SevenNet-0 (machine-learned potential) run on cubic V6RhPd (Pm-3, No. 200) (remark: without LO-TO splitting) finished: highest zone-center phonon = 202 cm-1
PET-MAD-S 1.6 (machine-learned potential) run on tetragonal K2HgSnSe4 (I-42m, No. 121), (001)-plane biaxial strain: +3%, cell clamped out of plane (remark: without LO-TO splitting) finished: highest zone-center phonon = 230 cm-1
PET-MAD-S 1.6 (machine-learned potential) run on FrAgCuPo2 (I-4m2) (remark: doubtful: it relaxed to a cell whose proportions differ from the given one's by over 8%; without LO-TO splitting) finished: highest zone-center phonon = 138 cm-1
PET-MAD-S 1.6 (machine-learned potential) run on tetragonal Sc2GeS (I-42d, No. 122) (remark: without LO-TO splitting) finished: highest zone-center phonon = 281 cm-1
r²SCAN run on RbNa2P (Pmmn) (remark: without LO-TO splitting) finished: highest zone-center phonon = 232 cm-1
r²SCAN run on rutile SnO2 (P42/mnm), -3% uniaxial strain along [001] (remark: without LO-TO splitting) finished: highest zone-center phonon = 772 cm-1 [experiment: unstrained SnO2 (rutile, P42/mnm): highest zone-centre phonon = 776 cm⁻¹ (B2g Raman)]
SevenNet-l3i5 (machine-learned potential) run on Y3Ru2In (P4/mmm), +2% biaxial strain in the (110) plane, other dimensions held (remark: without LO-TO splitting) finished: highest zone-center phonon = 176 cm-1
PET-OMat-S (machine-learned potential) run on tetragonal KAuSe2 (P4/mbm, No. 127) (remark: without LO-TO splitting) finished: highest zone-center phonon = 221 cm-1 [experiment: highest zone-centre phonon = 231 cm⁻¹ (far-infrared absorption)]
PET-MAD-S 1.6+D3(BJ) (machine-learned potential) run on hexagonal CsPbSb (P63mc, No. 186) (remark: without LO-TO splitting) finished: highest zone-center phonon = 142 cm-1
MACE-MPA-0 (machine-learned potential) run on monoclinic AuBiO2 (C2/m, No. 12) (remark: without LO-TO splitting) finished: highest zone-center phonon = 507 cm-1
GGA-PBEsol run on cubic Ba2FeTaO6 (Fm-3m, No. 225) (remark: not the ground state; without LO-TO splitting) finished: highest zone-center phonon = 777 cm-1
r²SCAN run on monoclinic ordered Cs0.5Rb0.5AuTeSe2 (C2, No. 5), +1% [100] uniaxial strain (remark: without LO-TO splitting) finished: highest zone-center phonon = 230 cm-1
PET-OMat-S+D3(BJ) (machine-learned potential) run on trigonal ordered BeHg0.5Zn0.5S2 (P3m1, No. 156) (remark: without LO-TO splitting) finished: highest zone-center phonon = 626 cm-1
r²SCAN run on Co3RuGeSi3 (R3) (remark: without LO-TO splitting) finished: highest zone-center phonon = 416 cm-1
GGA-PBEsol run on monoclinic Ca5VO6 (C2/m, No. 12), uniaxial [010] strain of +2%, laterally clamped (remark: not the ground state; without LO-TO splitting) finished: highest zone-center phonon = 466 cm-1
GGA-PBEsol run on hexagonal ZnGeN2 (P63/mmc, No. 194) (remark: without LO-TO splitting) finished: highest zone-center phonon = 907 cm-1 [experiment: ZnGeN2 (Pna21): highest zone-centre phonon = 785.9 cm⁻¹ (single crystal, polarized micro-Raman)]
r2SCAN+D4 run on antifluorite Mg2C, +2.25% (110) biaxial strain (remark: without LO-TO splitting) finished: highest zone-center phonon = 422 cm-1
GGA-PBEsol run on Li2Ga2Se3Te (C2), +1% biaxial strain in the (010) plane (remark: without LO-TO splitting) finished: highest zone-center phonon = 338 cm-1
GGA-PBEsol run on ScNbFe4 (F-43m) (remark: without LO-TO splitting) finished: highest zone-center phonon = 376 cm-1
HSE run on tetragonal MgPt2Al (I4/mmm, No. 139) (remark: without LO-TO splitting) finished: highest zone-center phonon = 352 cm-1
MACE-MPA-0 (machine-learned potential) run on tetragonal La2TiNbGe2 (P-4m2, No. 115), -1% (001) biaxial strain (remark: without LO-TO splitting) finished: highest zone-center phonon = 202 cm-1
r²SCAN run on orthorhombic NbPt (Amm2, No. 38) (remark: without LO-TO splitting) finished: highest zone-center phonon = 213 cm-1
r²SCAN run on tetragonal BaTi2Ir2 (I4/mmm, No. 139) (remark: without LO-TO splitting) finished: highest zone-center phonon = 294 cm-1
r²SCAN run on HgCd3S2Te2 (P3m1) (remark: without LO-TO splitting) finished: highest zone-center phonon = 274 cm-1